Relaxed structures from a DFT study of ZnSe (F-43m) with N on 3.12% of the Se sites (6.9×10²⁰ cm⁻³); periodic array of neutral dopants, at the undoped r2SCAN lattice

They can include metastable forms, forms that only their symmetry keeps from distorting, and reference structures, such as a clean host or a free molecule. Many lattices were held, and may come from another functional.

A doped cell (1 N, 31 Se and 32 Zn atoms), relaxed in r2SCAN on the undoped crystal's lattice:
64
Lattice="11.333 0 0 0 11.333 0 0 0 11.333" pbc="T T T"
Zn 5.698 0.02 0.038
Zn 11.329 0.003 0.033
Zn 2.798 2.817 0.038
Zn 8.502 2.832 0.033
Zn 11.315 5.635 0.038
Zn 5.669 5.664 0.006
Zn 2.829 8.504 0.008
Zn 8.517 8.535 0.038
Se 4.248 4.245 1.428
Se 1.41 7.083 1.43
Se 7.089 7.085 1.428
Se 4.25 9.924 1.429
Se 1.348 1.442 1.487
Se 7.148 1.395 1.486
Se 9.939 4.185 1.486
Se 9.891 9.985 1.487
Zn 2.803 0.004 2.836
Zn 5.696 2.833 2.838
Zn 8.501 5.638 2.838
Zn 11.33 8.531 2.837
Zn 2.799 5.633 2.861
Zn 5.701 8.534 2.86
Zn 8.777 0.281 3.116
Zn 11.053 2.556 3.116
Se 1.349 4.185 4.232
Se 7.149 9.985 4.231
Se 4.249 1.418 4.251
N 9.914 1.42 4.253
Se 7.148 4.186 4.277
Se 4.249 7.085 4.256
Se 9.915 7.085 4.251
Se 1.347 9.987 4.273
Zn 11.052 0.282 5.389
Zn 8.776 2.557 5.391
Zn 5.694 0.004 5.666
Zn 2.804 2.832 5.667
Zn 5.7 5.634 5.655
Zn 11.329 5.641 5.668
Zn 2.795 8.539 5.651
Zn 8.502 8.53 5.667
Se 1.346 1.397 7.017
Se 7.147 1.442 7.02
Se 9.892 4.186 7.02
Se 9.936 9.988 7.018
Se 4.249 4.243 7.08
Se 1.406 7.088 7.079
Se 7.091 7.084 7.08
Se 4.247 9.928 7.078
Zn 2.795 0.023 8.467
Zn 8.499 0.004 8.474
Zn 5.699 2.816 8.47
Zn 11.329 2.834 8.474
Zn 8.519 5.634 8.471
Zn 2.827 5.665 8.498
Zn 5.669 8.506 8.498
Zn 11.309 8.539 8.469
Se 4.248 1.418 9.919
Se 9.915 1.418 9.918
Se 1.408 4.244 9.92
Se 7.09 4.243 9.919
Se 4.249 7.085 9.918
Se 9.916 7.086 9.92
Se 1.408 9.926 9.919
Se 7.089 9.926 9.921
